Calculations on a (100)-oriented CaMnOS surface (space group #36) (7.5 Å thick) with HISS (remark: not the ground state; doubtful: the cells may differ in a second way, such as a distortion that only some of them made, so their differences needn't come from the stated change) yield an ionization energy of 5.18 eV. With GAM, we obtain for CaHfP<sub>4</sub>Y<sub>2</sub> (space group #10) a calculated band gap of 0.00 eV. With r2SCAN meta-GGA, we obtain for a (110)-oriented C11b CuZr<sub>2</sub> surface (9.0 Å thick) a surface energy of 1.86 J/m2. Calculations on a neutral Cu interstitial in La3MoO6 (space group R-3) (40-atom cell, from the pure elements) with AM05 (remark: not the ground state; doubtful: it includes the strain energy of another functional's geometry) yield a formation energy of 3.12 eV. Calculations on a (110)-oriented O<sub>6</sub>PbRa<sub>2</sub>Te surface (space group #225) (9.2 Å thick) with r2SCAN meta-GGA yield an ionization energy of 4.94 eV. With WC, we obtain for Cs2CaZn2S4 (space group C2/m) a volume of 25.6 Å³/atom. With SCAN+rVV10, we obtain for a (110)-oriented Hf<sub>2</sub>IrTa surface (space group #123) (6.9 Å thick) a calculated band gap of 0.00 eV. Calculations on Hf<sub>3</sub>V<sub>2</sub>W<sub>4</sub> (space group #71) with r2SCAN meta-GGA yield a density of 14.80 g/cm³, a mean distance to the nearest neighbour of 2.708 Å, a lattice constant a of 3.213 Å, a lattice constant b of 9.617 Å, a lattice constant c of 9.970 Å and a mean distance from Hf to its 14 nearest neighbours of 3.033 Å. Calculations on perovskite lanthanum indium oxide with HSE06 hybrid DFT yield a lattice constant a of 5.940 Å, a lattice constant b of 8.242 Å and a lattice constant c of 5.716 Å. In experiments on LaInO3 (Pnma), a = 5.941, b = 8.219, c = 5.725 Å (orthorhombic perovskite, single crystal, Pnma setting, on the paper's own axes). With HSE06 hybrid DFT, we obtain for Bi on the Si site (Bi<sub>Si</sub>) in A15 Nb<sub>3</sub>Si (space group #223) (doped with 6.25% bismuth) a density of states within about 0.4 eV of the Fermi level of 0.787 states/eV per atom. Calculations on a neutral missing Se atom (v<sub>Se</sub>) (next to 1 Ta and 2 W) in a sheet of S<sub>2</sub>Se<sub>2</sub>TaW (periodic cell with 36 atoms) with HSEsol (remark: doubtful) yield a work function of 5.79 eV. With HSE06 hybrid DFT, we obtain for a (110)-oriented BaInMgSr surface (space group #216) (5.8 Å thick) (remark: doubtful: it includes the strain energy of another functional's geometry) a surface energy of 0.44 J/m2. Calculations on AgCu<sub>3</sub> (space group #12) with GAM yield a density of states within about 0.4 eV of the Fermi level of 0.282 states/eV per atom. Calculations on Mo4S2Te5Se (space group Pm) with r2SCAN+rVV10 yield a formation energy of -0.53 eV/atom. Calculations on Se on the S site (Se<sub>S</sub>) in Cu<sub>2</sub>S<sub>2</sub>SiTe<sub>2</sub>Zn (space group #5) (1 out of 8) with HISS yield a calculated widest gap near the Fermi level of 2.132 eV and a calculated gap between filled and empty levels of 2.132 eV. Calculations on Ge<sub>2</sub>Nb<sub>2</sub>Ta (space group #127) with DFT (PBEsol) yield a formation energy of -0.47 eV/atom. Calculations on a (110)-oriented Cu<sub>3</sub>InO<sub>2</sub> surface (space group #64) (6.9 Å thick) with N12 (remark: doubtful: it includes the strain energy of another functional's geometry) yield a surface energy of 0.41 J/m2. Calculations on PdRu<sub>5</sub>Zr<sub>6</sub> (space group #12) with r2SCAN-L yield a density of states within about 0.4 eV of the Fermi level of 0.582 states/eV per atom. With DFT (PBEsol), we obtain for a (010)-oriented C<sub>2</sub>La<sub>2</sub>O surface (space group #15) (8.6 Å thick) a mean distance to the nearest neighbour of 1.974 Å, a distance between the film's outermost nuclei of 7.054 Å and a shortest distance between two atoms of 1.276 Å. With HISS, we obtain for Al on the As site (Al<sub>As</sub>) (3-fold site) in As<sub>4</sub>Cd<sub>2</sub>Ge (space group #62) (1 out of 16) a calculated widest gap near the Fermi level of 0.850 eV and a calculated gap between filled and empty levels of 0.850 eV. Calculations on a (101)-oriented BaGe<sub>2</sub>Mn<sub>2</sub> surface (space group #139) (7.7 Å thick) with HSE06 hybrid DFT (remark: doubtful: it includes the strain energy of another functional's geometry) yield a surface energy of 1.25 J/m2. Calculations on the (11-20) surface of TiPo (space group P63/mmc) (3.7 Å film) with r2SCAN+D3(BJ)+SOC (remark: doubtful: it includes the strain energy of another functional's geometry) yield a surface energy of 0.57 J/m2. Calculations on a neutral missing Hf atom (v<sub>Hf</sub>) (site 5 of 6) in C<sub>4</sub>Hf<sub>6</sub>N<sub>3</sub>Nb (space group #8) (42 atoms per supercell, pure elements as reference) with SG4 (remark: doubtful: it includes the strain energy of another functional's geometry) yield a formation energy of 6.42 eV. With DFT (PBEsol), we obtain for a (11-20)-oriented CoLa<sub>2</sub>Si surface (space group #160) (6.1 Å thick) a surface energy of 1.09 J/m2.